At the DFT-HSE06 level, As3 Bi1 Se6(010) (P2_1/m, monoclinic) (7.7 Å film) shows a computed direct band gap of 1.233 eV. At the LAK level, the Se_Bi defect in rhombohedral Bi2Te3 (7.14% Se) shows a computed largest Eg near the Fermi energy of 0.752 eV and a computed ε(lowest unoccupied) − ε(highest occupied) of 0.000 eV. When undoped Bi2Te3 (rhombohedral tetradymite, R-3m) is measured, the band gap is 0.15 eV (spectroscopy). At the MS1 level, the (110) surface of TaCuZn2 (P4/mmm) (5.9 Å film) shows a density of states within about 0.2 eV of the Fermi energy of 0.539 states/eV per atom. According to GAM, the Ge_Sb defect in Cu3 S4 Sb1 (P-43m, cubic) (1 in 4) has a density of states within about 0.4 eV of the Fermi energy of 0.471 states/eV per atom. According to PET-OMat-S (machine-learned potential), the Br_Se defect in As3 Sc4 Se1 (Pm-3m, cubic) (1 in 4) has a substitution energy E_sub of 1.21 eV. At the PET-OMat-S (machine-learned potential) level, Ga1 Hf4 Zn1 (P4/mcc, tetragonal) shows a cell volume per atom of 19.7 Å³ per atom. According to vdW-DF3-opt1, the neutral H_i defect in Ag4 In8 Sr1 (C2/m, monoclinic) (26-atom cell, from the pure elements) (remark: doubtful: it includes the strain energy of another functional's geometry) has a formation energy of 0.62 eV. According to DFT-r2SCAN, Li3AlGa2O6 (Cm) has an εs of 8.8. According to DFT-HSE06, the Zr_Nb defect in Fe1 Nb4 P1 (P4/mcc, tetragonal) (1 in 16) has a density of states within about 0.4 eV of the Fermi energy of 0.642 states/eV per atom. According to r²SCAN+SOC, IrRhPt4Al8 (P2/m) has a cell volume per atom of 15.1 Å³ per atom. At the DFT-HSE06 level, MoCoNi2Si5 (I-4m2) shows a computed Eg of 0.00 eV. At the DFT-PBEsol level, Ir1 La1 Mg1 Si2(100) (I-4m2, tetragonal) (8.2 Å film) shows a surface formation energy of 1.48 J/m². According to DFT-PBEsol, the Hf_Ti defect (site 3 of 5) in Al2 N6 Ti5 V3 (P3m1, trigonal) (5% Hf) has a density of states within about 0.4 eV of the Fermi energy of 0.506 states/eV per atom. According to MS-B86bl, the neutral V_Ir defect (4-fold site) in Ag1 Ge4 Ir3 Sr2 (C222, orthorhombic) (30-atom cell) has a density of states within about 0.4 eV of the Fermi energy of 0.558 states/eV per atom. At the SCAN+rVV10 level, the neutral V_In defect in a sheet of In1 S1 Sb1 Se2 (35-atom cell) (remark: doubtful: the cells may differ in a second way, such as a distortion that only some of them made, so their differences needn't come from the stated change) shows a work function φ of 5.67 eV. At the r²SCAN+SOC level, S1 Sc3 Se2(100) (Immm, orthorhombic) (7.5 Å film) shows a work function φ of 3.14 eV.